Computed values

| Crystal | Space group | Case | Theory | Remark | Result | experiment |
|---|---|---|---|---|---|---|
| zinc-blende BeSe | F-43m | -1.5% biaxial strain in the (001) plane | rSCAN | - | volume 17 Å³ per atom | - |
| diamond cubic Si | Fd-3m | at 6 GPa | GW (G₀W₀@PBE) | - | calculated smallest direct gap 3.219 eV | Si (Fd-3m) at ambient pressure: smallest direct gap 3.37 eV (298 K) |
| α-Ti | P63/mmc | at 3 GPa | MEAM (force field) | - | volume 17 Å³ per atom | Ti (P63/mmc) at ambient pressure: volume 17.64 Å³/atom (diffraction) |
| KMgH3 | Pm-3m | -0.75% uniaxial strain along [111] | DFT-PBEsol | - | Poisson's ratio (Hill average) 0.151; longitudinal speed of sound in a polycrystal 6.872 km/s; transverse speed of sound in a polycrystal 4.405 km/s; elastic Debye temperature 621.8 K | - |
| zincblende boron monoarsenide | - | +1.5% equibiaxial strain in (001) | DFT-PBE | - | calculated smallest direct gap 3.036 eV | unstrained BAs (zinc blende, F-43m): smallest direct gap 4.12 eV (300 K, spectroscopic ellipsometry) |
| nickel(II) selenide | P6₃/mmc | fixed NiS cell | DFT-r2SCAN | - | elastic Debye temperature 302.6 K | - |
| fcc metallic lithium | - | +3.6% equibiaxial strain in (110) | optB86b-vdW | - | volume 22 Å³ per atom | unstrained Li (Fm-3m): volume 21.35 Å³/atom (diffraction) |
| D022 vanadium trialuminide | - | +2% equibiaxial strain in (001) | DFT-r2SCAN | doubtful | density of states within about 0.2 eV of the Fermi level 0.168 states/eV per atom | - |
| HfZrCN | P4/mmm | fixed TiHfCN cell | DFT-PBEsol | - | resistivity times mean free path, ρλ (in the basal plane) 10.84 10⁻¹⁶ Ω m²; resistivity times mean free path, ρλ (along c) 9.765 10⁻¹⁶ Ω m² | - |
| NaCl-type barium monotelluride | - | +1% equibiaxial strain in (110) | DFT-PBEsol | - | Poisson's ratio (Hill average) 0.259; longitudinal speed of sound in a polycrystal 3.221 km/s; transverse speed of sound in a polycrystal 1.836 km/s; elastic Debye temperature 174.2 K | - |
| rocksalt tantalum monocarbide | Fm-3m | -0.5% equibiaxial strain in (001) | SevenNet-l3i5 (machine-learned potential) | without LO-TO splitting | highest zone-center phonon frequency 511 cm⁻¹ | - |
| CuNiCoMo | I-4m2 | - | PET-OMat-S (machine-learned potential) | - | elastic constant C44 103.7 GPa; Poisson's ratio (Hill average) 0.348; longitudinal speed of sound in a polycrystal 5.685 km/s; transverse speed of sound in a polycrystal 2.741 km/s; elastic Debye temperature 400.3 K | - |
| fluorite calcium difluoride | - | -0.5% equibiaxial strain in (001) | DFT-PBEsol | doubtful | hole mass (harmonic mean over directions) 1.880 m_e | - |
| TaZr₃C₄ | Pm-3m | - | PET-OMAD-S (machine-learned potential) | - | shear modulus (Hill average) 159.4 GPa; Young's modulus (Hill average) 390.2 GPa; highest zone-centre vibration of the computed cell 578.7 cm⁻¹; energy of mixing from ZrC and TaC in the Fm-3m structure -37.04 meV/atom; Poisson's ratio (Hill average) 0.224; longitudinal speed of sound in a polycrystal 7.230 km/s | - |
| RuVSi | F-43m | - | DFT (LDA) | - | density of states within about 0.2 eV of the Fermi level 1.527 states/eV per atom; mean Fermi velocity 2.361 10⁵ m/s; shear modulus (Hill average) 40.12 GPa; Young's modulus (Hill average) 113.1 GPa; elastic constant C11 248.8 GPa; elastic constant C12 187.9 GPa | - |
| thallous chloride | Fm-3m | - | GW (G₀W₀@PBE) | - | calculated band gap 4.0 eV | TlCl (Pm-3m): band gap 3.2 eV (single crystal, luminescence excitation spectra) |
| B2 MgAu | Pm-3m | -0.8% uniaxial strain along [001] | EAM (force field) | - | energy relative to the unstrained cell -0.098 meV/atom; uniaxial stress, positive in tension 0.198 GPa | - |
| SnPbBeSe₃ | P3m1 | - | DFT-PBEsol | - | lowest optical phonon at the zone centre (negative if imaginary) 18.26 cm⁻¹ | - |
| NiAs-type titanium monoarsenide | - | - | DFT-PBEsol | - | elastic Debye temperature 436.8 K | - |
| Zn₃CdO₄ | P-43m | - | DFT-PBE | - | formation energy -1.3 eV per atom | - |
| Nb₂TaCN₂ | P-6m2 | - | DFT-r2SCAN | doubtful | Drude plasma energy (along c) 1.578 eV | - |
| In4P3Sb | I-42m | - | DFT-PBEsol | - | volume 27 Å³ per atom | - |
| CsCl-type osmium monosilicide | - | - | DFT-r2SCAN | doubtful | electron-phonon coupling constant λ 0.182; electrons' mean free path at 300 K 38.79 nm | - |
| ε-zirconium(II) hydride | - | external pressure of 10 GPa | PET-OMAD-S (machine-learned potential) | - | elastic constant C44 36.07 GPa; Poisson's ratio (Hill average) 0.400; longitudinal speed of sound in a polycrystal 5.885 km/s; transverse speed of sound in a polycrystal 2.402 km/s; elastic Debye temperature 398.8 K | - |